{"compound": "K3BrCl2 (10-11) surface", "space_group": "P-3m1, no. 164", "method": "r2SCAN+rVV10", "surface formation energy [J/m2]": 0.30}
{"compound": "Ba2WO5", "space_group": "Pnma, no. 62", "system": "gap: HSE06, wavelength: 589, thickness: 500", "method": "r2SCAN with independent particles and HSE06's gap, at 589 nm", "refractive index at 589 nm (for photon energies below the direct gap)": 2.12, "refractive-index anisotropy Δn at 589 nm (when below the direct energy gap)": 0.037}
{"compound": "CaAs2O6", "space_group": "P-31m, no. 162", "method": "r2SCAN meta-GGA", "volume per atom [Å3/atom]": 11.5}
{"compound": "calcite-type VBO3", "space_group": "R-3c, no. 167", "system": "temperature: 300, grain: 50, mass of: O, mass: 64.0", "method": "Boltzmann equation in the hybrid HSE06, with O's mass set to 64", "remark": "without scattering by spins", "orientationally averaged κph at room temperature from the BTE with HSE06 force constants and an artificial mass for one element [W/(m K)]": 19.54, "largest eigenvalue of the κl tensor at room temperature (Peierls–Boltzmann equation, HSE06, mass of one species rescaled) [W/(m K)]": 19.64, "lattice thermal conductivity along the least conductive direction at room temperature (BTE, HSE06, atomic mass of one element changed) [W/(m K)]": 19.35, "κph along the most conductive direction divided by κph along the least conductive at room temperature (Peierls–Boltzmann equation, HSE06, one element's mass artificially changed)": 1.02, "HSE06-BTE mean phonon thermal conductivity κph at room temperature with no isotope disorder and the mass of one element substituted [W/(m K)]": 19.93, "HSE06 phonon BTE thermal conductivity in the a direction at room temperature with a modified mass for one atomic species [W/(m K)]": 19.64}
{"compound": "Sc4CO", "space_group": "Imma", "method": "r2SCAN meta-GGA", "elastic shear modulus [GPa]": 61, "Young modulus [GPa]": 152}
{"compound": "koechlinite (Bi2MoO6)", "method": "r2SCAN+rVV10", "magnetic moment [μB/atom]": 0.00}
{"compound": "C15 NpIr2", "method": "r2SCAN meta-GGA", "largest local moment [μB]": 3.59, "magnetization [T]": 0.77, "magnitude of the spin polarisation P at the Fermi energy [%]": 47, "magnetic energy difference ΔE = E_other − EFM (lowest-energy other order) [meV per magnetic atom]": 18, "expt.": "ordered moment = 0.6 μB (polycrystal, for Np, 237Np Mössbauer hyperfine field)"}
{"compound": "CaNi2Ge2", "space_group": "I4/mmm", "method": "r2SCAN+rVV10", "magnetic moment [μB/atom]": 0.00}